Computed values

hexagonal Na4Co7O14 (P-6) by HSE06 => theoretical least direct gap 2.37 eV
monoclinic BiCuO2 (C2/m) by r2SCAN => mean Bader charge (Bi) 1.88 e, mean Bader charge (Cu) 0.59 e, mean Bader charge (O) -1.24 e
CaCr2O7 (P21) by HSE06 => theoretical band gap 3.72 eV
tetragonal SrTiO3 (P4mm) by HSE06 => theoretical least direct gap 3.81 eV, theoretical band gap with spin-orbit coupling 3.35 eV; vs measured: SrTiO3 (perovskite): band gap 3.2 eV (approximate value); SrTiO3 (perovskite, Pm-3m): smallest direct gap 3.75 eV (ellipsometry)